First-principles data

At the r2SCAN meta-GGA level, Sn$_2$InFe (P$\bar{3}$m1) (spin-paired calculation) shows an enthalpy of formation of 0.27 eV atom⁻¹.
At the DFT (PBEsol) level, SnTi$_5$Te$_3$ (Cm) shows an enthalpy of formation of -0.58 eV atom⁻¹.
According to r2SCAN+rVV10, Bi$_4$Cd$_2$Mg$_3$Ba (P$\bar{3}$m1) has an enthalpy of formation of -0.43 eV atom⁻¹.
According to rev-vdW-DF2, YSbS3 (Pnma) has an enthalpy of formation of -1.26 eV atom⁻¹.
At the r2SCAN meta-GGA level, Ta5B3 (I4/mmm) shows an enthalpy of formation of -0.38 eV atom⁻¹.
At the r2SCAN meta-GGA level, cubic lead titanium oxide (Pm$\bar{3}$m) shows an enthalpy of formation of -2.51 eV atom⁻¹. Experiment gives PbTiO3 (distorted CaTiO3 type, P4mm) a formation enthalpy of -286.5 kcal/mol (298 K).
At the r2SCAN+rVV10 level, MoTaHfSe$_6$ (P3) shows an enthalpy of formation of -1.05 eV atom⁻¹.
At the r2SCAN+U level, iron sesquioxide (P$\bar{1}$) shows an enthalpy of formation of -1.67 eV atom⁻¹. In the lab, Fe2O3 (R-3c) shows a formation enthalpy of -824.2 kJ/mol, or -1.708 eV/atom.
At the r2SCAN+rVV10 level, HgWI6 (P-1) shows an enthalpy of formation of -0.14 eV atom⁻¹.
At the r2SCAN+rVV10 level, paratellurite (tellurium(IV) oxide) shows an enthalpy of formation of -1.12 eV atom⁻¹. Measurements on it find a formation enthalpy of -77.58 kcal/mol (291 K).
According to r2SCAN meta-GGA, IrScFeCuO$_5$ (P3m1) has an enthalpy of formation of -1.76 eV atom⁻¹.
At the r2SCAN meta-GGA level, Ta$_2$MgO$_4$ (Pm) (spin-paired calculation) shows an enthalpy of formation of -2.51 eV atom⁻¹.
According to r2SCAN meta-GGA, Tl2MoO6 (C2/c) has an enthalpy of formation of -1.34 eV atom⁻¹.
At the r2SCAN meta-GGA level, Zn$_3$La$_3$Si$_2$ (Cmcm) shows an enthalpy of formation of -0.59 eV atom⁻¹.
According to r2SCAN+rVV10, Au$_5$AgSe$_3$ (C2/c) has an enthalpy of formation of -0.03 eV atom⁻¹.
At the r2SCAN+U level, MnLaBaF$_7$ (Pna2$_1$) shows an enthalpy of formation of -3.95 eV atom⁻¹.
At the r2SCAN+rVV10 level, WO2 (P63/mmc) shows an enthalpy of formation of -2.09 eV atom⁻¹. In the lab, WO2 (monoclinic, P21/c) shows a formation enthalpy of -589.5 kJ/mol (298 K).
According to r2SCAN+rVV10, ZrMgTe$_3$ (I4$_1$/amd) has an enthalpy of formation of -0.97 eV atom⁻¹.
At the r2SCAN+rVV10 level, Ga$_2$HgS$_2$ (P6$_3$/mmc) shows an enthalpy of formation of -0.58 eV atom⁻¹.
At the r2SCAN meta-GGA level, In$_2$Ba$_3$Sb$_4$ (Pnma) (spin-paired calculation) shows an enthalpy of formation of -0.93 eV atom⁻¹.
At the r2SCAN+rVV10 level, Sc$_2$Si$_2$N$_4$Se (Pmn2$_1$) shows an enthalpy of formation of -1.51 eV atom⁻¹.
According to r2SCAN+rVV10, gallium(III) antimonide (R$\bar{3}$m) has an enthalpy of formation of -0.12 eV atom⁻¹. Measurements on GaSb (F-43m) find a formation enthalpy of -41.9 kJ/mol.
At the r2SCAN meta-GGA level, Ba$_2$Ge$_{17}$ (Fd$\bar{3}$m) shows an enthalpy of formation of -0.08 eV atom⁻¹.
According to HSE06+D3, AgSbTe$_3$ (C2/m) has an enthalpy of formation of -0.08 eV atom⁻¹.
At the r2SCAN+rVV10 level, ZnBiLaO$_4$ (P2$_1$2$_1$2$_1$) shows an enthalpy of formation of -2.27 eV atom⁻¹.
At the r2SCAN meta-GGA level, Zn$_5$Au$_3$La (P6$_3$/m) shows an enthalpy of formation of -0.46 eV atom⁻¹.
At the r2SCAN+rVV10 level, ScPdTe$_3$ (P4mm) shows an enthalpy of formation of -0.69 eV atom⁻¹.
At the r2SCAN meta-GGA level, IrScS$_3$ (P$\bar{1}$) shows an enthalpy of formation of -1.32 eV atom⁻¹.
According to r2SCAN+U+rVV10, ZrFeF$_7$ (Cmme) has an enthalpy of formation of -3.40 eV atom⁻¹.
At the r2SCAN meta-GGA level, Sr$_2$B (Cmcm) shows an enthalpy of formation of -0.05 eV atom⁻¹.
According to r2SCAN meta-GGA, Be$_4$W$_5$B$_4$ (I4/mmm) has an enthalpy of formation of -0.17 eV atom⁻¹.
According to r2SCAN+rVV10, Cu4In3Al3Te11 (C2221) (no spin) has an enthalpy of formation of -0.39 eV atom⁻¹.